When Cs2TlCl5 (space group Pnma) is calculated with HSE06, the calculated minimum direct band gap is 3.05 eV, the calculated band-gap energy (incl. SOC) is 2.99 eV and the calculated lowest direct bandgap including spin-orbit interaction is 3.05 eV. When C9H8O4 (space group P-1) is calculated with HSE06, the calculated minimum direct band gap is 4.68 eV and the calculated band-gap energy (incl. SOC) is 4.68 eV. We ran HSE06 on Mn2HfWO8 (space group Cmmm) and found that its calculated minimum direct band gap is 2.68 eV and its calculated band-gap energy (incl. SOC) is 2.67 eV. When CdInSbTe (space group R3m) is calculated with HSE06, the calculated minimum direct band gap is 0.82 eV, the calculated band-gap energy (incl. SOC) is 0.55 eV and the calculated lowest direct bandgap including spin-orbit interaction is 0.55 eV. When CePN3 (space group Cmcm) is calculated with r2SCAN, the calculated minimum direct band gap is 1.32 eV. When Gd2O2(CN2) (space group P6_3/mmc) is calculated with r2SCAN, the calculated minimum direct band gap is 4.15 eV. When Cs2AuHI6 (space group I4/mmm) is calculated with HSE06, the calculated minimum direct band gap is 1.53 eV, the calculated band-gap energy (incl. SOC) is 1.35 eV and the calculated lowest direct bandgap including spin-orbit interaction is 1.42 eV. We ran HSE06 on FrAuCl4 (space group C2/c) and found that its calculated minimum direct band gap is 3.11 eV, its calculated band-gap energy (incl. SOC) is 2.98 eV and its calculated lowest direct bandgap including spin-orbit interaction is 3.09 eV. We ran HSE06 on Cs4CdNi3F12 (space group R-3m) and found that its calculated minimum direct band gap is 5.90 eV. When CsK2Fe3(P2O7)2Cl (space group P-1) is calculated with HSE06, the calculated minimum direct band gap is 3.96 eV. We ran HSE06 on PbEu3I8 (space group P3m1) and found that its calculated minimum direct band gap is 2.22 eV. When RbNa3Ca4Br12 (space group Im-3) is calculated with HSE06, the calculated minimum direct band gap is 5.70 eV, the calculated band-gap energy (incl. SOC) is 5.53 eV and the calculated lowest direct bandgap including spin-orbit interaction is 5.53 eV. We ran HSE06 on SrInGaF6 (space group P312) and found that its calculated minimum direct band gap is 4.97 eV and its calculated band-gap energy (incl. SOC) is 4.77 eV. We ran HSE06 on MnGaSe3 (space group C2/m) and found that its calculated minimum direct band gap is 0.65 eV. When TlCaCdBr5 (space group C2/c) is calculated with r2SCAN+rVV10, the calculated minimum direct band gap is 3.93 eV and the calculated band-gap energy (incl. SOC) is 3.81 eV. We ran r2SCAN+rVV10 on Y2Sc4Se9 (space group P-3c1) and found that its calculated minimum direct band gap is 1.78 eV. We ran HSE06 on Rb2SrCeO4 (space group P2/m) and found that its calculated minimum direct band gap is 4.14 eV and its calculated band-gap energy (incl. SOC) is 3.98 eV. We ran HSE06 on Pb9As4S15 (space group R3m) and found that its calculated minimum direct band gap is 2.28 eV, its calculated band-gap energy (incl. SOC) is 1.93 eV and its calculated lowest direct bandgap including spin-orbit interaction is 2.04 eV. Experimentally, Pb9As4S15 (R3m) has a band gap of 1.59 eV (gratonite, powder, diffuse reflectance spectroscopy) and a band gap of 1.6 eV (gratonite). When C9H12N4O2S (space group C2/m) is calculated with HSE06, the calculated minimum direct band gap is 3.77 eV and the calculated band-gap energy (incl. SOC) is 3.74 eV. When Cs2TlRh3F12 (space group R-3m) is calculated with HSE06, the calculated minimum direct band gap is 2.87 eV, the calculated band-gap energy (incl. SOC) is 2.79 eV and the calculated lowest direct bandgap including spin-orbit interaction is 2.79 eV. We ran HSE06 on SrFeHf2N4 (space group Cmcm) and found that its calculated minimum direct band gap is 0.50 eV. We ran HSE06 on Li2CuH3 (space group C2/c) and found that its calculated minimum direct band gap is 3.09 eV and its calculated band-gap energy (incl. SOC) is 2.76 eV. We ran HSE06 on Co2O3 (space group Pbca) and found that its calculated minimum direct band gap is 3.58 eV and its calculated band-gap energy (incl. SOC) is 3.56 eV. Measurements on Co2O3 (phase not stated) find a band gap of 1.8 eV (approximate value). When Ba2CmMoO6 (space group P-1) is calculated with HSE06, the calculated minimum direct band gap is 1.17 eV. When Sb2TeS2 (space group C2/m) is calculated with r2SCAN+rVV10, the calculated minimum direct band gap is 0.64 eV and the calculated band-gap energy (incl. SOC) is 0.48 eV. We ran HSE06 on Cs2RbF3 (space group Immm) and found that its calculated minimum direct band gap is 7.32 eV and its calculated band-gap energy (incl. SOC) is 7.26 eV. When Rb2LiCmCl6 (space group Fm-3m) is calculated with HSE06, the calculated minimum direct band gap is 6.16 eV and the calculated band-gap energy (incl. SOC) is 5.66 eV. When NiP4O12 (space group C2/c) is calculated with HSE06, the calculated minimum direct band gap is 2.43 eV. When K3OAt (space group Pm-3m) is calculated with HSE06, the calculated minimum direct band gap is 1.92 eV, the calculated band-gap energy (incl. SOC) is 1.89 eV and the calculated lowest direct bandgap including spin-orbit interaction is 1.89 eV. When cubic perovskite SrGeO3 is calculated with HSE06, the calculated minimum direct band gap is 2.73 eV and the calculated band-gap energy (incl. SOC) is 2.01 eV. Experimentally, SrGeO3 (Pm-3m) has a smallest direct gap of 3.5 eV (cubic perovskite) and a band gap of 2.7 eV (cubic perovskite). We ran HSE06 on Co3TeO6 (space group C2/c) and found that its calculated minimum direct band gap is 2.78 eV and its calculated band-gap energy (incl. SOC) is 2.78 eV. When CaY2Ge4O12 (space group Cmme) is calculated with r2SCAN, the calculated minimum direct band gap is 4.10 eV.